DFT results

Experiment gives SrAg2GeS4 (tetragonal Ag2BaGeS4 type, I-42m) a band gap of 1.73 eV (powder, diffuse reflectance). When SrAg2GeS4 [I222] is calculated with an optimally tuned hybrid with spin-orbit coupling, the calculated energy gap is 1.8 eV.
When MgHg<sub>2</sub>CdSe<sub>4</sub> [I-42m] is calculated with HSE06 with spin-orbit coupling where it matters, at 300 K, the valence-band DOS effective mass m<sub>d</sub>* from HSE06 is 0.81 m0.
When V<sub>8</sub>N [P4<sub>2</sub>/mnm] is calculated with r2SCAN+rVV10, the shear elastic modulus is 69 GPa and the modulus of elasticity in tension is 188 GPa.
When Ba24Sn7RuO40 [C2] is calculated with DFT-r2SCAN, the ρ<sub>calc</sub> is 5.88 g/cm³, the formation energy ΔE<sub>cp</sub> relative to the most competing phases is 96 meV/atom and the cohesive energy is 5.18 eV atom⁻¹.